First-principles data

## monoclinic ordered Zn<sub>0.5</sub>Cd<sub>0.5</sub>SbTe<sub>2</sub>Cl (C2/m)
HSE results
V/N: 31.1 Å3/atom

## tetragonal Cu<sub>2</sub>MoNb<sub>3</sub>Ni<sub>2</sub> (P4mm)
r²SCAN results
V/N: 14.4 Å3/atom

## hexagonal CaGePt (P-62m)
GGA-PBEsol results
V/N: 19.1 Å3/atom
measured: CaGePt (Pnma): volume 19.59 Å³/atom (diffraction)

## monoclinic Ag<sub>2</sub>Cr<sub>2</sub>MnS<sub>6</sub> (C2/m)
PET-OMat-S (machine-learned potential) results
V/N: 20.7 Å3/atom

## monoclinic O<sub>4</sub>TiW (C2/m)
PET-OMAD-S+D3(BJ) (machine-learned potential) results
V/N: 12.0 Å3/atom

## bcc Ag
WC results
V/N: 16.9 Å3/atom
measured: Ag (Fm-3m): volume 16.87 Å³/atom (diffraction)

## cubic Au<sub>2</sub>HfZn (Fm-3m)
PET-OMat-S (machine-learned potential) results
V/N: 17.9 Å3/atom

## tetragonal Au<sub>2</sub>Mg<sub>3</sub>Ni (P4/mmm)
SevenNet-l3i5 (machine-learned potential) results
V/N: 16.8 Å3/atom